DFT results

With DFT-PBE, we obtain for Lu3O4I in R-3m an average volume per atom of 16.8 Å³/atom.
Calculations on PbGeTeO6 in P312 with r2SCANh yield an average volume per atom of 13.6 Å³/atom.
With r2SCAN+D4, we obtain for La(OH)3 in Pmn21 an average volume per atom of 10.7 Å³/atom.
Calculations on FeS in P4/nmm with DFT-HSE06 yield an average volume per atom of 22.3 Å³/atom. Experiment gives FeS (P-62c) a volume of 15.10 Å³/atom (diffraction).
With DFT-r2SCAN, we obtain for Zn2(BO3)Br in R-3c an average volume per atom of 18.9 Å³/atom.
Calculations on VO2(OH) in Pnma with r2SCAN+rVV10 yield an average volume per atom of 10.8 Å³/atom.
With DFT-r2SCAN, we obtain for CaHgPb in P63mc an average volume per atom of 27.9 Å³/atom. Experimentally, CaHgPb (P63/mmc) has a volume of 25.62 Å³/atom (diffraction).
With DFT-r2SCAN, we obtain for KAsO3 in R-3 an average volume per atom of 17.4 Å³/atom. Experiment gives KAsO3 (P21/c) a volume of 17.39 Å³/atom (300 K, diffraction).
Calculations on Cs2NaLuCl6 in R-3m with r2SCAN+rVV10 yield an average volume per atom of 29.9 Å³/atom.
Calculations on β″-MgAl3 with DFT-r2SCAN yield an average volume per atom of 17.3 Å³/atom.
Calculations on SmFeC2 in Amm2 with DFT-r2SCAN yield an average volume per atom of 13.1 Å³/atom.
With r2SCAN+rVV10, we obtain for IrSbSe in Pca21 an average volume per atom of 19.9 Å³/atom.
Calculations on tetragonal LaBiOS2 with r2SCAN+rVV10 yield an average volume per atom of 22.7 Å³/atom.
With DFT-r2SCAN, we obtain for Mg2Be5Se2I10 in P1 an average volume per atom of 31.7 Å³/atom.
With r2SCAN+rVV10, we obtain for K2MgCr2O8·2H2O in P-1 an average volume per atom of 11.9 Å³/atom. In the lab, it shows a volume of 12.42 Å³/atom (diffraction).
With DFT-PBE, we obtain for CaRhTe in P63/mmc an average volume per atom of 24.3 Å³/atom.
With DFT-r2SCAN, we obtain for Rb2Al2H3 in C2/m an average volume per atom of 22.6 Å³/atom.
Calculations on Ba2SrWO6 in Fm-3m with DFT-r2SCAN yield an average volume per atom of 16.0 Å³/atom.
With DFT-r2SCAN, we obtain for Tl3CrWCl9 in R3m an average volume per atom of 26.7 Å³/atom.
With r2SCAN+rVV10, we obtain for RaBaSiS4 in Pnma an average volume per atom of 26.9 Å³/atom.
Calculations on Ni8Zn in I4/mmm with DFT-r2SCAN yield an average volume per atom of 10.7 Å³/atom.
With r2SCAN+U, we obtain for La2AlVO6 in P21/c an average volume per atom of 11.5 Å³/atom.
Calculations on Ba2YInSe5 in Cmc21 with r2SCAN+rVV10 yield an average volume per atom of 29.7 Å³/atom. Experiment gives it a volume of 29.37 Å³/atom (153 K, diffraction).
Calculations on Ra2SrI6 in P-3m1 with r2SCAN+rVV10 yield an average volume per atom of 47.2 Å³/atom.